When YAgSi (space group P63/mmc) is calculated with r2SCAN+SOC, the enthalpy of formation is -0.61 eV/atom.
When La₂Pt₂CuAuZn₄ (space group P-4m2) (superlattice, 1/1 stacking) is calculated with mBEEF, the DOS within ~0.4 eV of EF is 0.533 states/eV per atom.
We ran r2SCAN on intermetallic Ti₄V (space group I4/m) and found that its enthalpy of formation is 0.10 eV/atom.
We ran MACE-MPA-0 (machine-learned potential) on ordered Sn₀.₅Ge₀.₅S₂ (space group I-4) (superlattice, 1/1 stacking) and found that its enthalpy of formation is -0.33 eV/atom.
We ran PET-MAD-S 1.6+D3(BJ) (machine-learned potential) on SiGeSe₂S₂ (space group P1) (superlattice, 1/1 stacking) and found that its bulk elastic modulus is 17 GPa.
We ran r2SCAN on lutetium scandium selenide (LuScSe₄) (space group P4/nmm) (superlattice, 2/2 stacking) and found that its cell volume per atom is 21.2 Å³ per atom.
We ran MACE-MPA-0 (machine-learned potential) on iron cobalt gallium germanide (FeCoGaGe) (space group P4/mmm) (superlattice, 2/2 stacking) and found that its bulk elastic modulus is 169 GPa.
We ran rSCAN on a 2D form of ordered Sn₀.₅Ge₀.₅Te (bilayer, 0° twist, Sn atop Te) (remark: doubtful) and found that its VBM depth below vacuum is 4.86 eV.
We ran rSCAN on intermetallic MgAu₂Ga (space group P6₃/mmc) and found that its DOS within ~0.4 eV of EF is 0.213 states/eV per atom.
We ran r2SCAN on gold indium bismuth antimonide (Au₃InBiSb) (space group Cmmm) (superlattice, 1/1 stacking) and found that its average distance between Bi and its 6 nearest neighbours is 2.892 Å.
We ran PBEsol on intermetallic Rh₂PtTi₂Al₂ (space group R3m) (superlattice, 1/1 stacking) and found that its bulk elastic modulus is 181 GPa.
When V5Ru (space group Cmmm) is calculated with PET-MAD-S 1.6 (machine-learned potential), the enthalpy of formation is -0.24 eV/atom.
When titanium telluride (TiTe) (space group P-6m2) is calculated with r2SCAN-L, the reflectance at 589 nm is 43.33 %, the n at 589 nm is 3.558, the imaginary part of the refractive index at 589 nm is 2.083, the n at 193 nm is 1.613 and the imaginary part of the refractive index at 193 nm is 1.825.
When iron cobalt ruthenium germanide (FeCoRuGe) (space group P3m1) (superlattice, 3/3 stacking) is calculated with r2SCAN, the magnetization M is 1.26 μB/atom. Experimentally, FeCoRuGe (F-43m) has a saturation moment per atom of 1.25 μB (5 K, isothermal magnetisation).
We ran r2SCAN on intermetallic Pd₂AgGa (space group P4/mmm) and found that its cell volume per atom is 15.2 Å³ per atom.
When lithium lanthanum bismuth selenide (Li₂LaBiSe₄) (space group P2/m) is calculated with HSE06, the average distance between Li and its 6 nearest neighbours is 2.878 Å.
We ran CAM-B3LYP on K₆OSeS (space group P-3m1) (superlattice, 2/2 stacking) and found that its median of the energy distribution of optical transitions is 10.21 eV.
We ran HSE06 on intermetallic CaCuAuSn₂ (space group P2/c) (superlattice, 2/2 stacking) and found that its enthalpy of formation is -0.41 eV/atom.
We ran PBEsol on ScTiCuAl3 (space group P-6m2) (2 + 2 superlattice) and found that its DOS within ~0.4 eV of EF is 0.601 states/eV per atom.
When scandium boride (Sc₂B) (space group Fd-3m) is calculated with AM05, the DOS within ~0.4 eV of EF is 1.333 states/eV per atom.
We ran TPSS on intermetallic TaAu₄Ag (space group P4/mmm) and found that its DOS within ~0.4 eV of EF is 0.439 states/eV per atom.
When Sc₂GeTe (space group R-3m) is calculated with PET-OMat-S (machine-learned potential), the cell volume per atom is 23.5 Å³ per atom.
When a 2D form of SiP (two monolayers in the same orientation, phosphorus above phosphorus) is calculated with HSE06+D3, the theoretical minimum direct energy gap is 2.788 eV and the bilayer binding energy is 0.153 J/m2.
When intermetallic AlAg (space group P-3m1) (superlattice, 2/2 stacking) is calculated with LDA, the cell volume per atom is 15.9 Å³ per atom. Experiment gives AlAg (R-3m) a volume of 17.18 Å³/atom (diffraction).